DFT results

Within PET-MAD-S 1.6 (machine-learned potential), KLaPbF6 [P3] is found to have a formation energy of -3.57 eV/atom.
Gd2MnFe2 [Immm, No. 71] was studied in PBEsol (remark: without LO-TO splitting), where its highest zone-center phonon equals 229 cm-1.
Within r2SCAN, Cs2Ti2O5 [C2/m, No. 12] is found to have a density of 4.537 g/cm³, a mean distance to the nearest neighbour of 2.092 Å, a lattice constant a of 11.41 Å, a lattice constant b of 3.847 Å, a lattice constant c of 7.511 Å and a β of the conventional cell of 101.3 °.
Within LDA, Zr3TaN [Pm-3m, No. 221] is found to have a Poisson's ratio (Hill average) of 0.283, a longitudinal speed of sound in a polycrystal of 5.709 km/s, a transverse speed of sound in a polycrystal of 3.140 km/s and an elastic Debye temperature of 402.9 K.
BaPt2As [I-42d] (at 1.5 GPa) was studied in LAK, where its volume equals 28.2 Å³/atom.
Ta2WNbC4 [Cmmm] was studied in optB88-vdW, where its volume equals 11.1 Å³/atom.
BaAu2Sn2 [I4/mmm] was studied in HSE06, where its volume equals 26.6 Å³/atom. Experimentally, BaAu2Sn2 (P4/nmm) has a volume of 25.76 Å³/atom (273 K, diffraction).
Within optB86b-vdW, Rb2NaTa3O9 [P-3m1] is found to have an electron effective mass of 0.40 m_e.